DFT results

TaP (#109) (-2.4% strain along [100], no Poisson relaxation) was studied in DFT (PBEsol), where its lowest Γ-point phonon frequency excluding acoustic modes (imaginary reported as negative) equals 147.1 cm-1.
ordered CuGaS₁.₅Se₀.₅ (#5) was studied in PET-MAD-S 1.6+D3(BJ) (machine-learned potential), where its lowest Γ-point phonon frequency excluding acoustic modes (imaginary reported as negative) equals 64.23 cm-1.
Within DFT (r2SCAN), ZnBi₂SnO₆ (#146) is found to have a direction-averaged hole mass m_h (harmonic mean) of 2.101 m0.
ScNbO₄ (#115) was studied in DFT (PBEsol) (remark: doubtful), where its m_e* equals 0.59 m0.
Within PET-OMat-S (machine-learned potential), ordered AlAs₀.₂₅Sb₀.₇₅ (#160) is found to have a lowest Γ-point phonon frequency excluding acoustic modes (imaginary reported as negative) of 27.53 cm-1.
BaS₂ (#15) ((001) in-plane biaxial strain of +3%) was studied in DFT (PBEsol), where its d_max from Ba to its first coordination shell equals 3.232 Å and its strain perpendicular to the (001) plane equals -3.120 %.
Ni₂CuSn (#156) ((0001) in-plane biaxial strain of -1.5%) was studied in DFT (PBE), where its length of lattice vector a equals 4.176 Å, its c equals 10.52 Å, its ρ_calc equals 9.396 g/cm³, its avg. NN distance r_NN equals 2.544 Å, its min. Sn–1NN distance equals 2.523 Å and its d_max from Sn to its first coordination shell equals 3.055 Å.
When PbSe0.5Te0.5 (alloy, Fm-3m) is measured, the band gap is 0.3 eV (300 K, optical gap). Pb2SeTe (R3m) was studied in DFT (PBEsol), where its computed E_g^dir equals 1.058 eV.